At the PET-MAD-S 1.6 (machine-learned potential) level, monoclinic Zr2N2O [P21/m] (remark: without LO-TO splitting) shows a highest zone-center phonon frequency of 682 cm-1.
At the DFT-LDA level, BaTiO3 [Pm-3m] (on the lattice of PbTiO3) (remark: without LO-TO splitting) shows a highest zone-center phonon frequency of 515 cm-1. When unstrained BaTiO3 (tetragonal perovskite, P4mm) is measured, the highest zone-centre phonon is 520 cm⁻¹ (powder, 300 K, Raman spectroscopy).
According to GFN1-xTB (tight binding), orthorhombic Al4PAs3 [Pmm2] (remark: without LO-TO splitting) has a highest zone-center phonon frequency of 404 cm-1.
According to BLYP, hcp Fe (remark: doubtful; without LO-TO splitting) has a highest zone-center phonon frequency of 366 cm-1.
According to MACE-MPA-0 (machine-learned potential), tetragonal InAuSb2 [P-4m2] (remark: without LO-TO splitting) has a highest zone-center phonon frequency of 155 cm-1.
According to MACE-MPA-0 (machine-learned potential), monoclinic ZrHfMoSi6 [P2] (remark: without LO-TO splitting) has a highest zone-center phonon frequency of 352 cm-1.
At the MACE-MPA-0 (machine-learned potential) level, cubic Li2PdIn [F-43m] (at the lattice parameters of Li2PdAl) (remark: without LO-TO splitting) shows a highest zone-center phonon frequency of 429 cm-1.
At the MACE-MPA-0 (machine-learned potential) level, Pt2Ni2GeSi [P-6m2] (remark: without LO-TO splitting) shows a highest zone-center phonon frequency of 295 cm-1.